{"formula": "cubic Sn4Pt4Ba3", "sg": "I-43m, No. 217", "xc": "DFT-r2SCAN", "remark": "metallic, and in good metals electrons carry most of the heat", "B/G": 5.58, "longitudinal sound velocity v_L [km s⁻¹]": 3.17, "shear wave velocity [km s⁻¹]": 1.20, "Debye velocity [km s⁻¹]": 1.37, "Debye temperature [K]": 135, "lower limit of lattice thermal conductivity [W m-1 K-1]": 0.34}
{"formula": "tetragonal AuPt2Ni", "sg": "P4mm, No. 99", "xc": "DFT-r2SCAN", "magnetic polarization J [T]": 0.28, "spin polarisation P(E_F) [%]": -50}
{"formula": "monoclinic Ti2BaO5", "sg": "C2, No. 5", "xc": "r2SCAN+SOC", "SOC-induced valence-band spin splitting [meV]": 1, "spin splitting Δ_CB [meV]": 0.00}
{"formula": "Li2CrHf2S6", "sg": "C2/m", "xc": "DFT-r2SCAN", "electron effective mass for density of states calculations [m_0]": 1.3, "conduction-band effective DOS at 300 K [cm^-3]": 3.6e+19, "energy difference from the first conduction band to the next with the same spin [eV]": 0.17, "effective mass (holes) [m_0]": 2.4, "m_dh* [m_0]": 2.4, "N_v at 300 K [cm^-3]": 9.4e+19}
{"formula": "monoclinic PuNaKSe3", "sg": "P21/m, No. 11", "xc": "r2SCAN+rVV10 shifted to the HSE06 gap", "calculated absorption threshold measured from the band-gap energy [eV]": 0.13, "E_onset (direct absorption, α = 10/μm) [eV]": 1.34, "589 nm absorption coefficient due to k-conserving transitions [per μm]": 23, "η_max of an ideal 0.5 μm thick solar cell (direct transitions only) [%]": 28.4}
{"formula": "tetragonal In2Ag", "sg": "I41/amd, No. 141", "xc": "DFT-r2SCAN", "width of the photon-energy range with hyperbolic dispersion [eV]": 0.00, "absorptive part ε_2 of the interband dielectric function averaged from 800 to 2500 nm": 69}
{"formula": "triclinic CaCo2P4O14", "sg": "P1, No. 1", "xc": "r2SCAN+U", "slope of E_g versus pressure [meV/GPa]": 32.0, "calculated slope of E_g versus the natural logarithm of volume [eV]": -2.56, "calculated V(∂E_g^dir/∂V) [eV]": -2.56, "d ln M/d ln V": -0.02, "hydrostatic bulk modulus [GPa]": 80.1}
{"formula": "hexagonal Sn2Al3NiSc3", "sg": "P-62m, No. 189", "xc": "DFT-r2SCAN", "average Sc Bader charge [e]": 1.47, "average Ni Bader charge [e]": -2.83, "average Al Bader charge [e]": 0.89, "average Sn Bader charge [e]": -2.13}
{"formula": "orthorhombic GaTiGe", "sg": "Cmcm, No. 63", "xc": "DFT-r2SCAN", "absorptive part ε_2 of the interband dielectric function averaged from 800 to 2500 nm": 23}
{"formula": "tetragonal Ru2FeW", "sg": "P4/mmm, No. 123", "xc": "DFT-r2SCAN", "plasma frequency [eV]": 4.81, "root mean square (RMS) electron velocity on the Fermi surface [×10⁵ m/s]": 4.26, "interconnect figure of merit ρλ [×10⁻¹⁶ Ω m²]": 10.2, "minimum unscreened plasma frequency [eV]": 4.41, "ω_p,max [eV]": 5.00, "ρ × λ (best axis) [×10⁻¹⁶ Ω m²]": 9.68}
{"formula": "tetragonal CrNb2", "sg": "I4/mmm, No. 139", "xc": "DFT-r2SCAN", "distance between the nearest niobium and chromium atoms [Å]": 2.68}
{"formula": "tetragonal Bi2NbTi5", "sg": "I4/mmm, No. 139", "xc": "DFT-r2SCAN", "PDOS(E_F) of titanium 3d orbitals per eV per atom of Ti": 1.14, "PDOS(E_F) of niobium 4d orbitals per eV per atom of Nb": 0.54, "PDOS(E_F) of bismuth 6s orbitals per eV per atom of Bi": 0.018, "PDOS(E_F) of bismuth 6p orbitals per eV per atom of Bi": 0.11}
{"formula": "monoclinic PtAc3O6", "sg": "P2/m, No. 10", "xc": "DFT-r2SCAN", "Pt-projected spin moment magnitude from a calculation with spin-orbit coupling [μ_B]": 0.35}
{"formula": "orthorhombic Y3SiTe2", "sg": "Immm, No. 71", "xc": "r2SCAN+rVV10", "enthalpy of formation [eV atom⁻¹]": -1.44}
{"formula": "triclinic C4H6O2S2", "sg": "P-1, No. 2", "xc": "r2SCAN+rVV10", "V/N [Å³ per atom]": 10.3, "experiment": "volume 10.92 Å³/atom (153 K, diffraction)"}
{"formula": "triclinic C26H32CaN2O14P2", "sg": "P-1, No. 2", "xc": "DFT-HSE06", "calculated E_gap [eV]": 3.58}
{"formula": "orthorhombic RhRuCoV", "sg": "Pmmm, No. 47", "xc": "DFT-r2SCAN", "density of electronic states at ε_F [per eV per atom]": 0.76}
{"formula": "Sr4MgGa", "sg": "C2/c", "xc": "DFT-r2SCAN", "theoretical density [g/cm^3]": 2.93}
{"formula": "Ni3Cr10O18", "sg": "P-3", "xc": "r2SCAN+U", "single-crystal elastic constant C15 [GPa]": -0.3}
{"formula": "monoclinic Sc5Cl8", "sg": "C2/m, No. 12", "xc": "r2SCAN+rVV10", "remark": "metallic, and in good metals electrons carry most of the heat", "B/G": 1.54, "longitudinal sound velocity v_L [km s⁻¹]": 4.37, "shear wave velocity [km s⁻¹]": 2.57, "Debye velocity [km s⁻¹]": 2.85, "Debye temperature [K]": 297, "lower limit of lattice thermal conductivity [W m-1 K-1]": 0.65}
{"formula": "tetragonal FeTa4Si3", "sg": "I4/mcm, No. 140", "xc": "DFT-r2SCAN", "magnetic moment at the Fe site [μ_B]": 2.63}
{"formula": "orthorhombic IrRu7O16", "sg": "Immm, No. 71", "xc": "DFT-HSE06", "calculated E_gap [eV]": 0.44}
{"formula": "β-YbLaS3", "xc": "DFT-r2SCAN", "La 5d orbital occupancy per atom": 1.7, "La 4f orbital occupancy per atom": 0.2, "La 4f-band center vs. E_F (occupied states) [eV]": -1.43, "Yb 5d orbital occupancy per atom": 2.0, "Yb 4f orbital occupancy per atom": 13.3, "Yb 4f-band center vs. E_F (occupied states) [eV]": -1.60}
{"formula": "rhombohedral CoZnAc2O6", "sg": "R-3, No. 148", "xc": "r2SCAN+U", "convex hull distance ΔE_hull [meV per atom]": 0.0, "theoretical density [g/cm^3]": 9.25, "ΔE_f with SOC [eV atom⁻¹]": -2.593}